DFT results

At the r2SCAN level, a (110)-oriented Cs₂MnBr₆ surface (Fm-3m, cubic) (11.2 Å film) shows a calculated band gap of 0.6 eV.
At the r2SCAN level, a (110)-oriented NiFe₂Se₄ surface (C2/m, monoclinic) (9.9 Å film) (remark: doubtful) shows a net magnetization of 0.8 μB per atom.
According to rVV10, a (100)-oriented Rh₈Pd surface (I4/mmm, tetragonal) (8.0 Å film) (remark: doubtful: it includes the strain energy of another functional's geometry) has a surface energy σ of 2.7 J/m^2.
At the HSE06 level, the (010) surface of Rb2CaBr4 (C2/m) (10.8 Å film) shows a nearest-neighbor distance averaged over all atoms of 2.974 angstrom, an extent of the slab's atomic coordinates along the surface normal of 10.01 angstrom and a shortest nearest-neighbor distance of 2.737 angstrom.
According to r2SCAN+D3(BJ), a Ga-for-Sn substitution (Ga_Sn) (next to 6 S) in NbSn₂S₅Se (P1, triclinic) (1 in 8) has a density of electronic states g(E) within roughly 0.4 eV on either side of the Fermi level of 0.231 states/eV per atom.
According to rev-vdW-DF2, alpha-TiCl3 (R-3) has an atomic volume of 22 Å³/atom. When it is measured, the volume is 24.04 Å³/atom (diffraction).
At the HSE06 level, a neutral Rb monovacancy (V_Rb) in Rb₂CdCl₂Br₂ (I4/mmm, tetragonal) (35-atom cell) shows a calculated maximum gap around the Fermi energy of 3.895 eV, a total spin moment per cell of 1 Bohr magnetons and a largest atomic spin magnetic moment of 0.277 Bohr magnetons.
According to HSE03, a (11-20)-oriented RuNiCu₂ surface (R3m, rhombohedral) (3.9 Å film) (remark: doubtful: the cells may be in different spin or electronic states, so their differences needn't come from the stated change) has a work function Φ of 4.1 eV.
According to r2SCAN+SOC, HfTaNb₂C₄ (R3m, rhombohedral) has a density of electronic states g(E) within roughly 0.2 eV on either side of the Fermi level of 0.288 states/eV per atom.
According to r2SCAN, a Be-for-Co substitution (Be_Co) in cubic Laves phase NbCo₂ (1 in 16) has a substitution energy of -0.8 eV.
According to r2SCAN, a neutral Te-on-Se antisite defect (Te_Se) in ordered YTe₀.₅Se₀.₅ (R3m, rhombohedral) (28-atom cell, from the pure elements) has a formation energy E_f of 1.3 eV.
At the LDA level, the (010) surface of Al6PAs5 (Cm) (6.0 Å film) shows an ionization potential of 5.6 eV.
According to PBEsol, neutral interstitial O (Oᵢ) in InAl₂BP₄ (R3m, rhombohedral) (32-atom cell, from the pure elements) has a formation energy E_f of -3.7 eV.
At the HSE06+D3(BJ) level, a sheet of SbP (R3m) (3 layers) shows a calculated band gap of 0.0 eV.
At the PET-MAD-S 1.6 (machine-learned potential) level, the (10-10) surface plane of kotulskite (palladium monotelluride) (14.4 Å film) shows a surface energy σ of 0.4 J/m^2.
At the HSE06 level, an isolated sheet of BiAsSe₃ (R3m, rhombohedral) (1 layer) shows an electron affinity of 4.8 eV.
At the r2SCAN+D3(BJ) level, a Sn-for-Zn substitution (Sn_Zn) in ordered Mg₀.₅Zn₀.₅O (P3m1, trigonal) (1 in 9) shows a calculated maximum gap around the Fermi energy of 1.477 eV and a calculated HOMO-LUMO gap of 1.477 eV. In experiments on Mg0.5Zn0.5O (alloy), the band gap is 4.5 eV (film, metastable solid solution).
According to HSE06, BaSrSH₂ (C2/m, monoclinic) has a calculated band gap of 2.9 eV.
At the PBEsol level, VCo₂Ni (R-3m, rhombohedral) shows a cell parameter a of 4.944 angstrom, a length of lattice vector c of 17.94 angstrom, a ρ of 8.951 g/cc, a nearest-neighbor distance averaged over all atoms of 2.400 angstrom and a shortest nearest-neighbor distance of 2.378 angstrom.
At the SOGGA level, the (010) surface of La5IrGa2 (Pbam) (18.1 Å film) (remark: doubtful: it includes the strain energy of another functional's geometry) shows a surface energy σ of 0.9 J/m^2.
According to r2SCAN+rVV10, a (010)-oriented La₆GeTe₅ surface (C2/m, monoclinic) (20.2 Å film) has a density of electronic states g(E) within roughly 0.2 eV on either side of the Fermi level of 0.557 states/eV per atom.
At the MACE-MPA-0 (machine-learned potential) level, Al5As3PSb (Cm) shows a Voigt–Reuss–Hill shear modulus of 35.06 GPa, a Young's modulus (Voigt–Reuss–Hill average) of 91.46 GPa, a max. Γ phonon freq. (computed cell) of 398.9 cm⁻¹, a mixing enthalpy with respect to Imm2 Al₅As₄Sb and Imm2 Al₅P₄Sb of 1.878 meV/atom, a polycrystalline Poisson's ratio ν (Hill average) of 0.304 and an estimated Vickers hardness (empirical correlation) of 5.295 GPa.
At the r2SCAN level, the (100) surface of Rh2Pt (I4/mmm) (4.1 Å film) shows a work function Φ of 4.7 eV.
According to HSE06, a Ta-for-Ag substitution (Ta_Ag) in 3R-silver aluminate (1 in 7) (remark: doubtful) has a calculated maximum gap around the Fermi energy of 1.003 eV. In experiments on undoped AgAlO2 (R-3m), the optical gap is 3.6 eV (powder, diffuse reflectance).
At the r2SCAN level, the (110) surface of Nb3V (Fm-3m) (4.5 Å film) shows a work function Φ of 4.4 eV.
At the PBEsol level, ordered Ba₀.₅Sr₀.₅PbO₂ (Cmmm, orthorhombic) shows a formation energy per atom of -1.9 eV atom⁻¹.
At the PBEsol level, LaNi₄Zn₈ (C2/m, monoclinic) shows a density of electronic states g(E) within roughly 0.4 eV on either side of the Fermi level of 0.561 states/eV per atom.
According to r2SCAN+rVV10, Ti₂MnSeS₅ (Cm, monoclinic) has a net magnetization of 0.3 μB per atom.
At the PBEsol level, a P-for-As substitution (P_As) in ordered LaAs₀.₅Sb₀.₅ (R-3m, rhombohedral) (1 in 7) shows a substitution energy of 0.0 eV.
According to r2SCAN, the (010) surface of Fe3Si4 (C2/m) (5.4 Å film) (remark: doubtful) has a nearest-neighbor distance averaged over all atoms of 2.303 angstrom, an extent of the slab's atomic coordinates along the surface normal of 3.844 angstrom and a shortest nearest-neighbor distance of 2.267 angstrom.
At the rev-vdW-DF2 level, BiSb₃As₄Se₄ (Cm, monoclinic) shows a formation energy per atom of -0.1 eV atom⁻¹.
According to r2SCAN+SOC, the (100) surface of SrMg2In6 (Immm) (4.4 Å film) has a work function Φ of 3.5 eV.